First-principles data

Calculations on monoclinic Ta2Nb2CN3 (010) in C2/m (4.5 Å slab) with DFT (PBE) (remark: doubtful: it includes the strain energy of another functional's geometry) yield a surface energy of 2.76 J/m2.
Calculations on Si substituting for Al in AlTaO4 in Cmmm (1 in 4) with DFT (PBEsol) yield a net spin moment of the cell of 0.968 μB and a largest spin moment on one atom of 0.300 μB.
Calculations on orthorhombic Pb2Si2Ge3C in Fmm2 with optB88-vdW (remark: doubtful: it includes the strain energy of another functional's geometry) yield a formation energy of 0.43 eV/atom.
With DFT (PBE), we obtain for rhombohedral TiNbCN (11-20) in R3m (9.2 Å slab) a density of states within about 0.2 eV of the Fermi level of 0.361 states/eV per atom.
With DFT-LDA, we obtain for a neutral antimony antisite on the aluminum site (site 2 of 2) in monoclinic ordered Ga0.2Al0.8Sb in Cm (50-atom supercell, elemental reference states) (remark: doubtful: it includes the strain energy of another functional's geometry) a formation energy of 1.57 eV.
With HSE06@PBE, we obtain for cubic GaAs (110) (8.1 Å slab) an electron affinity of 3.66 eV. Measurements on it find an electron affinity of 4.07 eV (single crystal, (110) face, photoelectric threshold minus gap).
Calculations on trigonal MoSeS in P-3m1 with DFT-LDA yield a calculated band gap of 0.48 eV. In the lab, MoSeS (P3m1) shows a band gap of 1.96 eV (film, 1 layer, 13 K, scanning tunnelling spectroscopy).
With DFT (PBEsol), we obtain for cubic CsCdCl3 a bulk modulus of 36 GPa.
Calculations on SiGe7 in P-43m with DFT (r2SCAN) yield a bulk modulus of 75 GPa.
Calculations on a sheet of HfTe2 in P-3m1 (3 layers) with PBE+D3(BJ) yield a mean distance to the nearest neighbour of 2.872 Å, a height between the outermost atoms of 16.81 Å and a mean spacing of the layers of 6.602 Å.
Calculations on Ga substituting for Si in Sn3Si3N8 in P-6 (1 in 6) with DFT (r2SCAN) (remark: doubtful) yield a net spin moment of the cell of 1 μB.
With DFT (PBEsol), we obtain for tetragonal Ti4CN in I-4m2 a volume of 12.7 Å³/atom.